1. As₂In₃P (P6₃mc, hexagonal): GFN1-xTB (tight binding) volume 28 Å³ per atom
2. Al₅Bi₂PSb₂ (R3m, rhombohedral), (0001) in-plane biaxial strain of +1.6%: PBEsol volume 29 Å³ per atom
3. BaIrRhB₂ (barium iridium rhodium boride) (I4̄m2, tetragonal): r2SCAN-L volume 18 Å³ per atom
4. ZrSiC2 (P3m1), at 7.5 GPa: PBEsol volume 13 Å³ per atom
5. C₂F₆O₃ (P1̄, triclinic), 1.5 GPa: PET-OMat-S+D3(BJ) (machine-learned potential) volume 12 Å³ per atom; vs lab value: C2F6O3 (P-1) at ambient pressure: volume 12.73 Å³/atom (diffraction)
6. Mg₄STe₃ (Pmn2₁, orthorhombic): TPSSh volume 31 Å³ per atom
7. Fr2Na3I2Cl3 (Cm): HSE06 volume 38 Å³ per atom
8. In3GaAlSb5 (R3m): HSE06 volume 33 Å³ per atom
9. Co2SiGe2 (P-3m1): HSE06 volume 13 Å³ per atom
10. C₂GeHf₄Zn (P6̄m2, hexagonal): optB86b-vdW volume 16 Å³ per atom
11. germanium monohydride (GeH) (R3̄m, rhombohedral): LDA (remark: doubtful: it relaxed to a cell whose proportions differ from the given one's by over 8%) volume 14 Å³ per atom
12. niobium gallium carbide MAX phase: rVV10 volume 15 Å³ per atom